Simulation summary

Crystal & Space group & Case & Theory & Remark & Result & expt. \\
\hline
Cs3Ni3In5 & R-3m & - & r²SCAN+rVV10 & - & E_f -0.19 eV atom⁻¹ & - \\
GaAsO4 & Imma & - & r²SCAN+rVV10 & - & average volume per atom 10.2 Å3/atom & GaAsO4 (P3121): volume = 13.61 Å³/atom (173 K, diffraction) \\
TaW2Pd(2 0 1) surface & #131 & - & r2SCAN & - & E_surf 2.86 J m⁻² & - \\
Sr3(BO3)P & #194 & - & r2SCAN & - & E_compound − E_competing phases -44 meV/atom & - \\
In3GaBi4 & P-43m & (100) surface & RPBE & - & work function Φ 4.02 eV & - \\
VAlSi30C32 & #215 & - & r²SCAN+rVV10 & - & elastic shear modulus 188 GPa; modulus of elasticity in tension 441 GPa & - \\
CuInMo2O8 & #15 & - & r2SCAN & - & E_f -1.87 eV atom⁻¹ & - \\
Gd2NH(0001) surface & #166 & another cut & r2SCAN & - & E_surf 0.67 J m⁻² & - \\
Cr2O3 & #167 & ion: Cu, by: interstitial, directions: 1 & a search for hops corrected in HSE06 (with a learned potential, which alone relaxed some or all structures) & - & copper interstitial migration energy along the most favorable pathway (HSE06) 2.99 eV & - \\
RbTaW4S10 & #38 & - & the study of doping limits (r²SCAN+rVV10, against HSE06's band edges) & - & p-type Fermi level limit above Ev 0.61 eV; n-type doping limit below the conduction band minimum 0.70 eV; doping limit (lesser of n-type and p-type) 0.61 eV & - \\
CuNi2Te2(0 1 2) surface & #25 & no spin & r²SCAN+rVV10 & - & E_surf 0.63 J m⁻² & - \\
Cu2HfI6 & Pc & - & r²SCAN+rVV10 & - & elastic shear modulus 7 GPa; modulus of elasticity in tension 19 GPa & - \\
chalcopyrite MgSiAs2 & - & - & HSE06+D3 & - & average volume per atom 22.4 Å3/atom & - \\
PrScS3 & Pnma & - & r²SCAN+rVV10 & 4f moments left out & net spin moment 0.00 μ_B/atom & - \\
Rb3AsSe3 & P213 & - & r²SCAN+rVV10 & - & elastic shear modulus 7 GPa; modulus of elasticity in tension 18 GPa & - \\
Zn7AlOF15 & #25 & - & r²SCAN+rVV10 & - & B0 123 GPa & - \\
MnCo4Al5 & #123 & - & r2SCAN & - & E_f -0.48 eV atom⁻¹ & - \\
SnTa2O6 & #15 & - & the study of doping limits (r²SCAN, against HSE06's band edges) & - & p-type Fermi level limit above Ev 0.70 eV; n-type doping limit below the conduction band minimum 0.83 eV & - \\
Y3Ge8(1 1 2) surface & #71 & - & r2SCAN & - & E_surf 0.83 J m⁻² & - \\
Co2NiGa & #216 & - & r2SCAN & - & energy gain of the FM state over the most stable alternative spin configuration -19.7 meV per magnetic atom & - \\
Sb3AsS4Br4 & #1 & - & HSE06 & - & computed min. direct gap 2.56 eV; computed band gap with SOC 2.33 eV & - \\
W2Co3Si Laves phase & - & element: Si & r2SCAN & - & E_surf for the lowest-energy termination of the most easily formed face 2.54 J m⁻² & - \\
Ga2S3 & #166 & - & DD-r²SCANH with spin-orbit coupling & - & computed Eg 1.14 eV & Ga2S3 (Cc): band gap = 3.4 eV \\
LiInHfZrS6 & C2/c & - & r²SCAN+rVV10 & - & E_f -1.49 eV atom⁻¹ & - \\
Mg8RhTi31N40 & #83 & - & r2SCAN & - & B0 270 GPa & - \\
CaFe2O4-type CaCo2O4 & - & - & r²SCAN+U & - & average volume per atom 9.3 Å3/atom & - \\
Ru3B & #164 & - & r2SCAN & - & computed Eg 0.00 eV & - \\
CaLaTl2 & #225 & - & r2SCAN & - & average volume per atom 30.2 Å3/atom & - \\
Li5Rh3In8(1 1 0) surface & #221 & - & r2SCAN & on the Li3RhIn4 side of (110), C next to Li and Rh, O to In and Li & DFT-r2SCAN reaction barrier for CO2 dissociation starting from the free molecule and clean surface 0.01 eV; Ea(CO2* dissociation, r2SCAN) 0.94 eV; r2SCAN transition-state energy for CO2 dissociation 0.01 eV & - \\
W7Mn5Zn2Si22 & P4/mmm & - & r2SCAN & - & E_f -0.21 eV atom⁻¹ & - \\
Nb2MnFeSi2 & #11 & - & r2SCAN & - & average volume per atom 14.0 Å3/atom & - \\
HfZrTa2N6(1 0 0) surface & #38 & - & r2SCAN & - & E_surf 1.49 J m⁻² & - \\